1. In4NAs3 [R3m, no. 160], (0001) plane strained biaxially by -2.4%, remaining dimensions unchanged: r²SCAN density of states within about 0.2 eV of the Fermi energy 0.084 states/eV per atom, E_strain 14.00 meV per atom, mean biaxial stress (tension positive) -3.931 GPa
2. ordered MgGeP0.5As0.5Bi [C2, no. 5]: r²SCAN ΔEf -0.1 eV atom⁻¹
3. ZnHf2N [R-3m, no. 166], (0001) plane strained biaxially by +2.4%, remaining dimensions unchanged: PET-OMat-S (machine-learned potential) E_strain 18.64 meV per atom, mean biaxial stress (tension positive) 7.607 GPa
4. ordered CuIn0.5Al0.5S2 [I-42m, no. 121], -4.5% strain along [001], no Poisson relaxation: HSE06 (remark: without LO-TO splitting) ω_max(Γ) 475 cm⁻¹
5. HfGeS [P4/nmm, no. 129]: HISS mean atomic volume 17 Å3/atom [measured: volume 17.25 Å³/atom (diffraction)]
6. FrYTe2 [P63/mmc]: optB86b-vdW ΔEf -1.4 eV atom⁻¹
7. ordered Al0.5Ga1.5O3 [Pc, no. 7]: r²SCAN highest phonon frequency at q = 0 for the cell used in the calculation 756.2 cm⁻¹, mixing energy relative to Ga2O3 and Al2O3 in the Pbcn structure 2.606 meV per atom
8. PtHfO4 [I41md, no. 109]: SevenNet-l3i5 (machine-learned potential) frequency of the lowest Γ-point optical mode (negative values denote imaginary frequencies) 78.68 cm⁻¹
9. manganese monogermanide [P6/mmm, no. 191]: HSE06 magnetization M 1.9 μB/atom [measured: MnGe (cubic B20 (FeSi type), P213): saturation moment per atom 1 μB (ceramic, high-field magnetisation)]
10. ScRhCu2 [I4/mmm]: PET-OMat-S (machine-learned potential) K0 133 GPa
11. PdCoSr2N [P4/mmm, no. 123]: SG4 density of states within about 0.4 eV of the Fermi energy 0.470 states/eV per atom
12. Co2ZrGe [Immm, no. 71]: r2SCAN+rVV10 mean atomic volume 14 Å3/atom